First-principles data

At the PBEsol level, tetragonal VWSi4 (P4/nmm, #129) shows a frequency of the lowest Γ-point optical mode (negative values denote imaginary frequencies) of 105.9 cm⁻¹, a ρph(300 K) in the ab plane of 13.75 uOhm cm, a 300 K lattice-scattering resistivity along c of 41.93 uOhm cm, an e-ph coupling constant of 0.173 and a conduction-electron mean free path at 300 K of 12.83 nm.

At the r2SCAN level, HfTaNbC2 (Imm2) shows a heat of formation of -0.80 eV per atom.

According to r²SCAN+D3(BJ), trigonal LaBaSi2Ge2 (P-3m1, #164) has a DOS near EF (about ±0.2 eV) of 0.447 states/eV per atom.

At the LDA level, hexagonal zinc telluride (ZnTe) (P6_3/mmc, #194) shows a DOS near EF (about ±0.4 eV) of 0.319 states/eV per atom.

At the r2SCAN level, monoclinic Bi4Y4GdLa3 (C2/m, #12) shows a net magnetic moment μ of 0.72 μB per atom.

At the PBEsol level, tetragonal CuZnV3 (I4mm, #107) shows a DOS near EF (about ±0.2 eV) of 0.693 states/eV per atom, a Hill shear modulus of 59.77 GPa, a Hill-averaged Young's modulus of 160.5 GPa, an elastic stiffness coefficient c11 of 243.9 GPa, an elastic stiffness coefficient c12 of 157.5 GPa and an elastic stiffness coefficient c13 of 124.4 GPa.

According to r2SCAN, hexagonal Mg2Ba2As2O (P6_3/mmc, #194) has a heat of formation of -1.70 eV per atom.

According to LDA (VWN), 1T-MnO2 (P-3m1) has a largest atomic spin magnetic moment of 2.650 Bohr magnetons. Measurements on MnO2 (P42/mnm) find an ordered moment of 2.34 μB (for Mn).